| Compound | Space group | Case | Theory | Remark | Result | experiment |
|---|---|---|---|---|---|---|
| Ga3P2Sb | P3m1 | neutral copper interstitial defect, 24-atom cell | GGA-PBEsol | - | maximum displacement of a host atom from its unrelaxed position 0.444 Å | - |
| (110) zinc-blende AlN surface | - | 9.3 Å film | r²SCAN | doubtful: it includes the strain energy of another functional's geometry | surface energy σ 2.5 J m⁻² | - |
| PdNiGe | P4/nmm | (001) surface, 12.6 Å film | WC | doubtful: it includes the strain energy of another functional's geometry | surface energy σ 1.4 J m⁻² | - |
| InAlP2 | P3m1 | C substituting for P (next to 1 Al and 3 In), 1 in 18 | GGA-PBEsol | - | a-axis lattice constant 3.957 Å; cell parameter along the c axis 6.551 Å; doped-site bond distance d_avg, averaged over the 4 nearest neighbours 2.135 Å; change in cell volume per atom -2.610 % | - |
| Hf2ZrC3 | P-3m1 | Cl substituting for C (next to 3 Hf and 3 Zr), 1 in 12 | r²SCAN | - | a-axis lattice constant 3.326 Å; cell parameter along the c axis 8.163 Å; doped-site bond distance d_avg, averaged over the 6 nearest neighbours 2.521 Å; change in cell volume per atom 3.054 % | - |
| (11-20) NbNaO3 surface | R3c | 11.0 Å film | HSE06@PBE | - | theoretical energy band gap 4.4 eV | bulk NbNaO3 (Pbcm): band gap 3.78 eV (295 K, spectroscopic ellipsometry) |
| In2SeS | Pmn21 | neutral antisite sulfur on the selenium sublattice, 32-atom cell, from the pure elements | GGA-PBEsol | - | formation energy -0.1 eV | - |
| CsCl-type CsH | Pm-3m | (110) surface, 8.2 Å film | GGA-PBE | - | surface energy σ 0.2 J m⁻² | - |